Simulation summary

Q: What does SevenNet-0 (machine-learned potential) give for Mg2SnSiAs4 [I-4]?
A: The bulk modulus is 46 GPa.

Measurements on InAs (F-43m) find a volume of 27.79 Å³/atom (diffraction).
Task: estimate the PBEsol result for InAs.
Answer: volume 28.2 A^3/atom

Q: What does PBEsol+D3(BJ) give for ZnSiN2 [P-6m2]?
A: The volume is 11.1 A^3/atom.

Measurements on unstrained BaS (Fm-3m) find a static permittivity of 11.3.
Q: What does PBE give for NaCl-type BaS (+2% uniaxial strain along [001])?
A: The ε_s is 15.9.

Q: What does PBEsol give for RuNiAl2 [P4/mmm]?
A: The electronic DOS in a window of about ±0.2 eV centered on the Fermi energy is 0.243 states/eV per atom and the average Fermi velocity is 6.026 10⁵ m/s.

Task: estimate the PBEsol result for PbLi2Sn [Fm-3m].
Answer: calculated VBM–CBM gap 0.00 eV

Q: What does PBEsol give for Si2GeO6 [C222] (+1.5% biaxial strain in the (001) plane) (remark: doubtful)?
A: The harmonic mean of the directional hole effective masses is 2.801 m_0.

Q: What does LAK give for PbCl2 [P42/mnm]?
A: The harmonic mean of the directional hole effective masses is 1.451 m_0.

Task: estimate the GFN1-xTB (tight binding) result for SnSi5 [P3m1].
Answer: Hill shear modulus 36.20 GPa, E_VRH 93.74 GPa, elastic stiffness constant C11 126.9 GPa, elastic stiffness constant C12 50.34 GPa, elastic stiffness constant C13 44.67 GPa and elastic stiffness constant C33 152.7 GPa

Q: What does PET-OMAD-S+D3(BJ) (machine-learned potential) give for La3ScO6 [R3] (+0.8% biaxial strain in the (0001) plane)?
A: The strain energy per atom is 1.358 meV/atom and the ⟨σ_∥⟩ (tension positive) is 1.641 GPa.

Q: What does PBE+D3(BJ) give for WNbS2Se2 [P3m1]?
A: The length of lattice vector a is 3.287 Å, the unit cell dimension c is 12.34 Å, the volumetric mass density is 7.174 g/cc, the mean nearest-neighbour distance is 2.478 Å, the min. S–1NN distance is 2.425 Å and the maximum first-shell S–neighbour separation r_max is 2.445 Å.

Q: What does PBEsol give for WNb3 [P4/mmm] (+1.6% biaxial strain in the (100) plane) (remark: without LO-TO splitting)?
A: The highest optical phonon frequency at Γ is 242 1/cm.

Q: What does WC give for Ba2GaTaO6 [P4/mmm] (remark: doubtful: it includes the strain energy of another functional's geometry)?
A: The ΔH_f is -2.78 eV/atom.

In the lab, WS2 (P63/mmc) shows a highest zone-centre phonon of 438.3 cm⁻¹ (powder, 300 K, infrared reflectance).
Q: What does LDA give for WS2 [P63/mmc] (remark: without LO-TO splitting)?
A: The highest optical phonon frequency at Γ is 445 1/cm.

Task: estimate the PBE0@PBE result for SnHgS2 [P-6m2].
Answer: calculated minimum direct band gap 1.550 eV

Task: estimate the HSE06@PBE result for a 2D sheet of Sb2O2ClBr (+4.8% uniaxial strain in its plane, at right angles to a shortest lattice vector).
Answer: calculated VBM–CBM gap 2.75 eV

Task: estimate the PET-MAD-S 1.6 (machine-learned potential) result for GeSb2Se2Te2 [Imm2] (at 2 GPa).
Answer: volume 28.7 A^3/atom

Task: estimate the PBE result for ScGaZnO4 [R3m] (remark: doubtful).
Answer: harmonic mean of the directional hole effective masses 1.250 m_0

Q: What does PBEsol give for β-LiPb [Pm-3m]?
A: The electronic DOS in a window of about ±0.2 eV centered on the Fermi energy is 0.341 states/eV per atom, the average Fermi velocity is 13.98 10⁵ m/s, the Hill shear modulus is 13.45 GPa, the E_VRH is 36.00 GPa, the elastic stiffness constant C11 is 49.27 GPa and the elastic stiffness constant C12 is 31.21 GPa.

Task: estimate the PBE result for ordered Sc0.5In0.5N [R-3m].
Answer: length of lattice vector a 3.272 Å, unit cell dimension c 31.79 Å, volumetric mass density 6.348 g/cc, mean nearest-neighbour distance 2.293 Å, min. Sc–1NN distance 2.261 Å and maximum first-shell Sc–neighbour separation r_max 2.292 Å

Q: What does PBEsol give for ScTaC2 [Imma]?
A: The calculated VBM–CBM gap is 0.00 eV.

Q: What does MACE-MPA-0 (machine-learned potential) give for SmAuGa3 [I-4m2] (remark: without LO-TO splitting)?
A: The highest optical phonon frequency at Γ is 250 1/cm.

Task: estimate the PBEsol result for ordered Cd0.5Zn0.5S [P3m1] (+2% biaxial strain in the (0001) plane, other dimensions held) (remark: doubtful).
Answer: ε_s 10.0

Q: What does PBE0 give for YInGaN3 [I4mm] (remark: doubtful: the step to a band edge, which was taken from another method's bands, may not hold here)?
A: The calculated minimum direct band gap is 1.810 eV.

Task: estimate the WC result for tetragonal WSi2 [I4/mmm] (-3.6% biaxial strain in the (001) plane).
Answer: electronic DOS in a window of about ±0.2 eV centered on the Fermi energy 0.113 states/eV per atom, strain energy per atom 61.77 meV/atom and ⟨σ_∥⟩ (tension positive) -21.63 GPa

Task: estimate the PBEsol result for LiAgCSe3 [Cc].
Answer: volume 20.6 A^3/atom

Task: estimate the WC result for Ni3Al [Fm-3m].
Answer: volume 11.1 A^3/atom

Task: estimate the PBEsol result for MgTiN2 [P63/mmc].
Answer: volumetric mass density 4.289 g/cc, mean nearest-neighbour distance 2.115 Å, length of lattice vector a 2.952 Å, unit cell dimension c 10.28 Å and Mg-site bond length averaged over the 6 nearest neighbours 2.174 Å

Q: What does PBE+U give for CdV3O7 [R-3]?
A: The ΔH_f is -2.24 eV/atom.

Q: What does PBE give for B1 BaSe?
A: The harmonic mean of the directional hole effective masses is 0.480 m_0.

Task: estimate the rev-vdW-DF2 result for β-SnSe [Cmcm].
Answer: lowest optical phonon frequency at Γ (imaginary shown as negative) -44.79 1/cm

Q: What does LDA give for AlBAs2 [R3m] (on the lattice of AlBP2)?
A: The elastic stiffness constant C33 is 338.0 GPa, the elastic stiffness constant C44 is 38.57 GPa, the Voigt-Reuss-Hill Poisson ratio ν_VRH is 0.339, the longitudinal acoustic velocity (polycrystalline average) is 6.775 km s⁻¹, the polycrystalline transverse sound velocity is 3.341 km s⁻¹ and the Debye temperature from elastic constants is 446.9 K.